At the BEEF-vdW level, TaTiNb5Pd (space group Immm) (+2.4% [100] uniaxial strain) shows a volume of 17.7 Å³ per atom.
According to PBEsol+SOC, Sr2CoPd3Al4 (space group P-4m2) (at the lattice parameters of Sr2CoPd3Ga4) has a density of states within about 0.2 eV of the Fermi level of 0.609 states/eV per atom, a largest spin moment on one atom of 0.287 μB and a largest orbital moment on one atom, in size of 0.012 μB.
At the r2SCAN+D3(BJ) level, HfTe5 (space group Cmcm) (-1.5% uniaxial strain along [100]) shows a volume of 33.2 Å³ per atom. When unstrained HfTe5 (Cmcm) is measured, the volume is 32.95 Å³/atom (diffraction).
At the PBEsol level, Mn2Rh3Sb (space group P-3m1) ((0001) in-plane biaxial strain of +1.5%) shows a net moment of 1.57 μB per atom.
According to r2SCANh, Sc2Bi2Sb2Se9 (space group Cm) has a theoretical band gap of 1.40 eV.
According to r2SCAN, Mg3Pt3Cu2 (space group Immm) has a density of 11.13 g/cm³, a mean distance to the nearest neighbour of 2.641 Å, a lattice constant a of 3.578 Å, a lattice constant b of 4.033 Å, a lattice constant c of 16.24 Å and a mean distance from the Cu site to its 12 nearest neighbours of 2.703 Å.
At the r2SCAN level, PbSi6CGe6 (space group Cm) ((001) in-plane biaxial strain of +0.5%) shows a longest distance from Si to its first shell of neighbours of 2.444 Å and a strain normal to the (001) plane of -0.189 %.
According to PBEsol, AlGa4NP4 (space group P1) ((001) in-plane biaxial strain of -0.8%) has a hole mass (harmonic mean over directions) of 0.316 m_e, an energy relative to the unstrained cell of 1.374 meV/atom and a mean in-plane stress, positive in tension of -1.506 GPa.
At the MACE-MPA-0 (machine-learned potential) level, Ta3Cr4 (space group I4/mmm) shows an elastic constant C44 of 61.70 GPa, a Poisson's ratio (Hill average) of 0.336, a longitudinal speed of sound in a polycrystal of 5.348 km/s, a transverse speed of sound in a polycrystal of 2.660 km/s and an elastic Debye temperature of 363.9 K.
According to PBEsol, Rh3Ni2 (space group R-3m) has an energy of formation of 0.06 eV per atom.
According to vdW-DF3-opt2, PdGe (space group Cmcm) (at the lattice parameters of PdSb) has a density of states within about 0.2 eV of the Fermi level of 0.699 states/eV per atom and a mean Fermi velocity of 5.705 10⁵ m/s.
At the DD-r2SCANH level, VPO5 (space group P4_2/mbc) (uniaxially strained by +2% along [001], zero transverse strain) shows a theoretical smallest direct gap of 4.492 eV.
At the MVS level, Co2C (space group Pnnm) (-1.6% [001] uniaxial strain) shows a density of states within about 0.2 eV of the Fermi level of 0.954 states/eV per atom.
According to r2SCAN, In4AlN4As (space group I-4m2) has a volume of 16.4 Å³ per atom.
According to r2SCAN, TaMo2W3Al2 (space group C2) has a volume of 15.6 Å³ per atom.
According to LDA, Hf2PdS6 (space group P-1) has a mean electron mass of 0.53 electron masses.